| formula | symmetry | system | theory | remark | result | expt. |
|---|---|---|---|---|---|---|
| Li2GaScO4 | I-4 | - | HSEsol | - | frequency of the lowest Γ-point optical mode (negative values denote imaginary frequencies) 213.7 1/cm | - |
| Ag2CdGeSe4 | I-4 | - | DFT-r2SCAN | - | frequency of the lowest Γ-point optical mode (negative values denote imaginary frequencies) 16.59 1/cm | - |
| MgCdHg4Te6 | P3m1 | +0.5% (0001) biaxial strain | PET-OMat-S (machine-learned potential) | - | frequency of the lowest Γ-point optical mode (negative values denote imaginary frequencies) 16.04 1/cm | - |
| CaMnTe2O8 | C2/m | - | DFT-r2SCAN | doubtful: two programs disagree under PBEsol | frequency of the lowest Γ-point optical mode (negative values denote imaginary frequencies) 98.00 1/cm | - |
| fluorite-type PtAl2 | Fm-3m | -3.6% uniaxial strain along [001], other dimensions held | DFT (LDA) | - | frequency of the lowest Γ-point optical mode (negative values denote imaginary frequencies) 260.4 1/cm | - |
| LaAlGe | P-6m2 | - | DFT-PBEsol | - | frequency of the lowest Γ-point optical mode (negative values denote imaginary frequencies) 39.23 1/cm | - |
| TaAgCu2 | Fm-3m | - | PET-MAD-S 1.6 (machine-learned potential) | - | frequency of the lowest Γ-point optical mode (negative values denote imaginary frequencies) 147.9 1/cm | - |
| CaCu4As2 | R-3m | sheared by +2.25% between the [0001] and [1-100] axes | DFT-PBEsol | - | frequency of the lowest Γ-point optical mode (negative values denote imaginary frequencies) 67.53 1/cm | - |
| YPtPdIn | F-43m | - | PET-OMat-S (machine-learned potential) | - | frequency of the lowest Γ-point optical mode (negative values denote imaginary frequencies) 55.37 1/cm | - |
| Mn2CoB2 | Cmmm | - | DFT-HSE06 | - | frequency of the lowest Γ-point optical mode (negative values denote imaginary frequencies) 209.9 1/cm | - |
| La2Ge2Se | R-3m | - | PET-OMat-S (machine-learned potential) | - | frequency of the lowest Γ-point optical mode (negative values denote imaginary frequencies) 84.77 1/cm | - |
| CdHg4Se3Te2 | Imm2 | +0.8% (001) biaxial strain | DFT-PBEsol | - | frequency of the lowest Γ-point optical mode (negative values denote imaginary frequencies) 17.20 1/cm | - |
| alpha-PbO2-type GeO2 | Pbcn | sheared by +1.5% between the [010] and [100] axes | DFT-r2SCAN | - | frequency of the lowest Γ-point optical mode (negative values denote imaginary frequencies) 198.8 1/cm; average ε_∞ 4.106; polarization-averaged long-wavelength refractive index 2.026 | unstrained GeO2 (P42/mnm): electronic permittivity 4.4 (along c); unstrained GeO2 (amorphous): refractive index 1.607 (at 589 nm) |
| A15 Mo3Ir | - | uniaxial [111] strain of -2% | DFT-HSE06 | - | frequency of the lowest Γ-point optical mode (negative values denote imaginary frequencies) 75.07 1/cm | - |
| C49 HfSi2 | - | - | PET-OMat-S (machine-learned potential) | - | frequency of the lowest Γ-point optical mode (negative values denote imaginary frequencies) 103.1 1/cm | - |
| MoPt3 | Pmmm | - | PET-OMat-S (machine-learned potential) | - | frequency of the lowest Γ-point optical mode (negative values denote imaginary frequencies) 85.25 1/cm | - |
| beta-PbO2 | P42/mnm | +0.5% biaxial strain in the (110) plane | DFT-r2SCAN | - | frequency of the lowest Γ-point optical mode (negative values denote imaginary frequencies) 55.72 1/cm | - |
| ZnHg4Se5 | I-4 | - | MACE-MPA-0 (machine-learned potential) | - | frequency of the lowest Γ-point optical mode (negative values denote imaginary frequencies) 20.84 1/cm | - |
| Cs3TaS2Se2 | Fmm2 | +1% (001) biaxial strain | DFT-r2SCAN | - | frequency of the lowest Γ-point optical mode (negative values denote imaginary frequencies) 33.57 1/cm | - |
| Hf2MoNi | P4/mmm | at the lattice parameters of Hf2MoPd | DFT-HSE06 | doubtful: differences from other cells or methods may come from unequal k-meshes, smearings or other settings | frequency of the lowest Γ-point optical mode (negative values denote imaginary frequencies) 51.39 1/cm | - |
| Ir2AuZn3 | P4/mmm | - | PET-OMAD-S (machine-learned potential) | - | frequency of the lowest Γ-point optical mode (negative values denote imaginary frequencies) 76.82 1/cm | - |
| Pt3Cd | Pm-3m | - | AM05 | - | frequency of the lowest Γ-point optical mode (negative values denote imaginary frequencies) 117.5 1/cm | - |
| Cd3Zn3S2Te4 | Cm | +1.5% (001) biaxial strain | DFT-HSE06 | - | frequency of the lowest Γ-point optical mode (negative values denote imaginary frequencies) 28.47 1/cm | - |
| TaTi3C4 | Cmmm | - | GFN1-xTB (tight binding) | - | frequency of the lowest Γ-point optical mode (negative values denote imaginary frequencies) 173.1 1/cm | - |